Crystal & Symmetry & System & Theory & Remark & net magnetic moment μ [Bohr magnetons per atom] & experiment \\
\hline
Fe2Co3Ni3 & P-4m2 & - & PBE & - & 1.5 & - \\
PdRhCo4Pt2 & No. 10 & - & WC & - & 1.1 & - \\
KEuHfWO6 & F-43m & at 6 GPa & PBEsol & - & 0.7 & - \\
Ag2NiSiO4 & No. 7 & - & r²SCAN & - & 0.2 & - \\
HfTi2VO8 & No. 115 & - & LAK & - & 0.1 & - \\
CrCl3 & - & nanosheet, +3% biaxial strain in its plane & HSE06 & - & 0.8 & - \\
TiCl2 & No. 164 & - & PBE+D3(BJ) & doubtful & 0.1 & - \\
MnCr2O4 & No. 216 & +2% biaxial strain in the (001) plane & PBEsol+U & - & 0.9 & unstrained MnCr2O4 (spinel, Fd-3m): saturation moment per atom = 0.171 μB (net moment below Curie temperature, conical spiral structure) \\
ZrNbCrN3 & No. 44 & - & PBEsol & - & 0.3 & - \\
BiRuAl2O6 & No. 146 & at 5 GPa & WC & - & 0.1 & - \\
FeCoNi & No. 38 & +3% biaxial strain in the (001) plane, other dimensions held & PBEsol & - & 1.6 & unstrained Fe0.333Co0.333Ni0.333 (alloy, Fm-3m): saturation moment per atom = 1.702 μB (5 K, SQUID magnetometry) \\
CuTaCo2 & P4/mmm & on the lattice of TiTaCo2 & WC & - & 0.0 & - \\
Cu2Sb-type MnAlGe & P4/nmm & - & PBE & - & 0.7 & saturation moment per atom = 0.567 μB (Cu2Sb type) \\
CoRuGeSi & No. 31 & - & PBEsol & - & 0.1 & - \\
WVSeTe3 & No. 156 & - & PBE & - & 0.2 & - \\
BaCoSO & No. 63 & +2% biaxial strain in the (100) plane, other dimensions held & PBE & - & 0.8 & - \\
Cu2SnGeO6 & No. 146 & - & r2SCAN0 & - & 0.2 & - \\
FeCoPdMn & No. 47 & - & vdW-DF-cx & - & 2.1 & - \\
Ti3Co3SiGe2 & No. 190 & - & PBEsol & - & 0.0 & - \\
CoFe & No. 65 & - & PW91 & - & 2.2 & CoFe (CsCl type (B2), Pm-3m): saturation moment per atom = 2.35 μB (atomically ordered) \\
FeNbO2S2 & No. 6 & at 8 GPa & PBE & - & 0.1 & - \\
VNbO4 & No. 65 & - & PBEsol & - & 0.3 & - \\
Y2MoN2O2 & P-6m2 & at 2.5 GPa & HSE06 & - & 0.2 & - \\
Mn2RhPd & P4/mmm & - & revPBE & not the ground state & 2.2 & - \\
Li2MnF5 & No. 15 & +1% uniaxial strain along [010] & PBEsol & not the ground state & 0.5 & - \\
Mn4SnSiO8 & No. 119 & - & r²SCAN & - & 0.0 & - \\
Ba2La2Cr4O11 & No. 65 & - & r²SCAN & - & 0.0 & - \\
Co2Cu & No. 164 & - & r²SCAN & - & 1.2 & - \\
La4MnFe3Si4 & No. 115 & +4.5% biaxial strain in the (110) plane & PBEsol & - & 0.1 & - \\
Ca3Mn2O7 & No. 36 & +1.5% uniaxial strain along [001] & r²SCAN & - & 0.5 & - \\
Sr3GaVO7 & I4mm & - & r²SCAN & - & 0.0 & - \\
Pb2NiWO6 & No. 225 & +1% uniaxial strain along [001] & r²SCAN & - & 0.2 & - \\